Calculated properties

Task: estimate the HSE result for PbCdSn2Se4 (C2/m).
Answer: lowest optical phonon frequency at Γ (imaginary shown as negative) 20.44 cm⁻¹

Task: estimate the MACE-MPA-0 (machine-learned potential) result for ordered AlP0.75As0.25 (No. 115) (+1% equibiaxial strain in (001)).
Answer: lowest optical phonon frequency at Γ (imaginary shown as negative) 105.4 cm⁻¹

Task: estimate the r2SCAN-L result for GaSbNP (P3m1) (on the lattice of GaAlNP).
Answer: N(E) within ~0.2 eV of E_F 0.216 states/eV per atom

Task: estimate the GGA-PBEsol result for Y2TaNbO8 (P2).
Answer: harmonic mean of the directional hole effective masses 1.759 mₑ, Hill shear modulus 72.26 GPa, polycrystalline Young's modulus (Hill) 188.4 GPa, ω_max(Γ) of the simulation cell 797.5 cm⁻¹, ΔH_mix relative to YTaO4 (P2/c) and YNbO4 (P2/c) 0.153 meV atom⁻¹ and ν (Hill average) 0.304

Task: estimate the r²SCAN result for BeZnSTe (R3m).
Answer: cell length a 3.906 Å, length of lattice vector c 19.40 Å, mass density 4.549 g/cm³, average nearest-neighbour interatomic distance 2.343 Å, shortest center-to-vertex distance in the Te coordination polyhedron 2.431 Å and maximum distance from Te to its first-shell neighbors 2.536 Å

Q: What does DD-PBE0+SOC give for TlMgInI2Br4 (No. 5)?
A: The calculated energy gap is 3.53 eV.

Task: estimate the DSH result for KInS2 (No. 119).
Answer: calculated energy gap 3.38 eV

Q: What does GGA-PBEsol give for Y2S3 (Fddd)?
A: The atomic volume is 25.1 A^3/atom.
Experimentally, Y2S3 (P21/m) has a volume of 23.57 Å³/atom (293 K, diffraction).

Q: What does PET-OMAD-S (machine-learned potential) give for Sc3InO (Pm-3m) (remark: without LO-TO splitting)?
A: The highest-frequency Γ mode without LO–TO splitting is 495 cm⁻¹.

Task: estimate the HSE result for Lu2ZrRh (No. 123).
Answer: bulk modulus B 85 GPa

Task: estimate the LDA result for Ag2CdSnS2Se2 (No. 42) (remark: doubtful: it includes the strain energy of another functional's geometry).
Answer: formation energy -0.31 eV atom⁻¹

Task: estimate the AM05 result for L12 PtNi3 (Pm-3m) (+2% biaxial strain in the (110) plane).
Answer: total magnetic moment per atom 0.58 Bohr magnetons per atom
In the lab, unstrained PtNi3 (Cu3Au type, Pm-3m) shows a saturation moment per atom of 0.415 μB (0 K, ordered state).